Calculated properties

We ran DFT-PBEsol on Si3GeO8 in P3, trigonal and found that its computed electronic band gap is 4.69 eV. When the (10-10) surface of TiNbRu4Al2 in R-3m, rhombohedral (5.0 Å film) is calculated with DFT-PBEsol, the DOS within ~0.2 eV of E_F is 0.773 states/eV per atom. When In2GaAs3 in I-4m2 is calculated with LAK, the computed widest DOS gap near the Fermi level E_F is 0.393 eV and the computed energy gap between occupied and unoccupied states is 0.393 eV. When CdZn3O4 in Pm is calculated with DFT (r2SCAN), the volume is 12.9 Å³/atom. We ran HSE06@PBE on the (11-20) surface of Al3As2Sb in P3m1, trigonal (10.3 Å film) and found that its computed electronic band gap is 1.10 eV. When In substituting for Si (next to 4 Si) in Si5C3 in P-43m (1 in 20) is calculated with LAK (remark: doubtful: it includes the strain energy of another functional's geometry), the substitution energy E_sub is 5.06 eV. We ran rev-vdW-DF2 on Si3CGe2 in I-4m2, tetragonal (remark: doubtful: it includes the strain energy of another functional's geometry) and found that its heat of formation is 0.30 eV per atom. When the (11-20) surface of GaAlPSb in R3m (8.3 Å film) is calculated with DFT (LDA), the CBM depth below vacuum is 4.13 eV. When HfTiSi2 in Pmc21, orthorhombic is calculated with DFT-PBEsol, the lattice parameter along the a axis is 3.689 Å, the b-axis lattice constant is 5.098 Å, the c is 6.676 Å, the density is 7.473 g/cc, the nearest-neighbor distance averaged over all atoms is 2.517 Å and the separation of the closest pair of atoms is 2.414 Å. Measurements on CdSbS2Br (C2/m) find a volume of 24.56 Å³/atom (293 K, diffraction). We ran MACE-MPA-0+D3(BJ) (machine-learned potential) on CdSbS2Br in C2/m and found that its volume is 24.5 Å³/atom. We ran DFT (r2SCAN) on CsRbCd2Br6 in Fm-3m, cubic (remark: doubtful: the cell and its end members may not have kept one structure) and found that its CsCdBr3–RbCdBr3 mixing energy (Pm-3m endmembers as reference) is 0.319 meV atom⁻¹. In experiments on bulk LaSbOSe2 (P4/nmm), the band gap is 1.0 eV (powder, diffuse reflectance). We ran DFT-PBE on the (100) surface of LaSbOSe2 in P4/nmm, tetragonal (8.1 Å film) and found that its computed electronic band gap is 0.85 eV.